{"formula": "CsAg₂AuTe₂", "sg": "C2/c, #15", "xc": "DFT (r2SCAN)", "calculated band-gap energy [eV]": 1.59}
{"formula": "MgAuIn", "sg": "R3̄m, #166", "xc": "DFT (r2SCAN)", "density ρ [g/cm^3]": 8.27, "crystal binding energy relative to isolated atoms [eV/atom]": 2.95, "DOS(EF) [per eV per atom]": 0.328}
{"formula": "NaNb3O8", "sg": "Ibam", "xc": "DFT (r2SCAN)", "magnetization M [μB/atom]": 0.00}
{"formula": "TiVMn2Ga", "sg": "I4mm", "xc": "DFT (r2SCAN)", "compression modulus [GPa]": 96}
{"formula": "HoZn₂", "sg": "Imma, #74", "xc": "DFT-PBE", "compression modulus [GPa]": 68}
{"formula": "RbKPbBr₄", "sg": "Imma, #74", "xc": "DFT (r2SCAN)", "density ρ [g/cm^3]": 3.55, "decomposition energy ΔEd (compound minus competing phases) [meV per atom]": 47, "crystal binding energy relative to isolated atoms [eV/atom]": 2.96}
{"formula": "SrMgTiO4", "sg": "P4/nmm", "xc": "DFT (r2SCAN)", "E_f [eV/atom]": -3.25}
{"formula": "double perovskite Sr₂CrNbO₆", "xc": "DFT-PBE", "atomic volume [Å^3/atom]": 12.4}
{"formula": "CsCrVF6", "sg": "Imma", "xc": "DFT (r2SCAN)", "density ρ [g/cm^3]": 4.10, "decomposition energy ΔEd (compound minus competing phases) [meV per atom]": -2, "crystal binding energy relative to isolated atoms [eV/atom]": 4.73, "DOS(EF) [per eV per atom]": 0.31}
{"formula": "Cs₂AgInAs₂", "sg": "Pmma, #51", "xc": "r2SCAN+rVV10", "atomic volume [Å^3/atom]": 33.9}
{"formula": "Li₄MnO₃", "sg": "Cm, #8", "xc": "DFT (r2SCAN)", "E_f [eV/atom]": -1.93}
{"formula": "SrMgSn", "sg": "P6₃mc, #186", "xc": "optB86b-vdW", "magnetization M [μB/atom]": 0.00}
{"formula": "SmCu₅Sn", "sg": "Pnma, #62", "xc": "DFT (r2SCAN)", "remark": "4f moments left out", "magnetization M [μB/atom]": 0.00}
{"formula": "CePtSn", "sg": "Pnma", "xc": "DFT (r2SCAN)", "modulus of rigidity [GPa]": 40, "modulus of elasticity [GPa]": 105}
{"formula": "Lu2Ag2OSe3", "sg": "P21", "xc": "r2SCAN+D4", "E_f [eV/atom]": -1.71}
{"formula": "TbSF", "sg": "P4/nmm, #129", "xc": "DFT-PBE", "remark": "4f levels left out", "calculated band-gap energy [eV]": 1.27}
{"formula": "HoCoBS", "sg": "P4/nmm, #129", "xc": "DFT-PBE", "remark": "4f moments left out", "magnetization M [μB/atom]": 0.00}
{"formula": "YMn2PdO6", "sg": "Cmmm", "xc": "DFT (r2SCAN)", "density ρ [g/cm^3]": 5.96, "crystal binding energy relative to isolated atoms [eV/atom]": 5.35, "DOS(EF) [per eV per atom]": 0.28}
{"formula": "Ba₃Ge₂O₄Te₃", "sg": "R3m, #160", "xc": "HSEsol", "atomic volume [Å^3/atom]": 25.5}
{"formula": "inverse perovskite Ba₃GeO", "sg": "Pnma, #62", "xc": "r2SCAN+rVV10", "atomic volume [Å^3/atom]": 30.5}
{"formula": "TlYCdTe₃", "sg": "R3m, #160", "xc": "r2SCAN+rVV10", "magnetization M [μB/atom]": 0.00}
{"formula": "nickel trichloride (NiCl₃)", "sg": "R3̄, #148", "xc": "r2SCAN+rVV10", "remark": "the magnetic order is undecided", "maximum atomic magnetic moment μ_max [μB]": 1.43, "saturation magnetization [T]": 0.00, "energetic preference for ferromagnetism over the lowest-lying alternative ordering [meV per magnetic atom]": -0.6}
{"formula": "tin(II) bromide (SnBr₂)", "sg": "Pnma, #62", "observed": "band gap = 3.4 eV (powder, 300 K, diffuse reflectance)", "xc": "DD-r2SCANH with spin-orbit coupling", "calculated band-gap energy [eV]": 3.61}
{"formula": "Ni2ZnGa2Sb", "sg": "P-3m1", "xc": "DFT-PBE", "magnetization M [μB/atom]": 0.00}
{"formula": "Ba2CoRuO6", "sg": "C2/m", "xc": "r2SCAN+U", "atomic volume [Å^3/atom]": 13.3}
{"formula": "zircon-type hafnium silicate", "xc": "DD-r2SCANH with spin-orbit coupling", "bandgap difference (lowest direct − fundamental, DD-r2SCANH) [eV]": 0.40}
{"formula": "PbMgF₆", "sg": "R3, #146", "xc": "r2SCAN+rVV10", "magnetization M [μB/atom]": 0.00}
{"formula": "ordered In₀.₅Ga₀.₅F₃", "sg": "R3̄, #148", "xc": "r2SCAN+U", "density ρ [g/cm^3]": 4.77}
{"formula": "Cs₂AlH₃", "sg": "P6₃mc, #186", "xc": "HSE06 with spin-orbit coupling", "offset of the lowest direct bandgap above the fundamental bandgap (HSE06 hybrid functional with spin–orbit interaction) [eV]": 0.00, "decrease in the HSE06 bandgap on including SOC [eV]": 0.00}
{"formula": "Sr₂Fe₂O₅", "sg": "P4/mmm, #123", "observed": "Sr2Fe2O5 (Ima2): volume = 13.57 Å³/atom (diffraction)", "xc": "DFT (r2SCAN)", "atomic volume [Å^3/atom]": 12.6}
{"formula": "cubic antiperovskite Sr₃BiN", "observed": "band gap = 0.89 eV (powder, diffuse reflectance)", "xc": "DFT-PBE", "calculated Eg^dir [eV]": 0.29}
{"formula": "MgMn₃Te₄", "sg": "P4̄m2, #115", "xc": "r2SCAN+rVV10", "density ρ [g/cm^3]": 4.61, "decomposition energy ΔEd (compound minus competing phases) [meV per atom]": 16, "crystal binding energy relative to isolated atoms [eV/atom]": 3.44}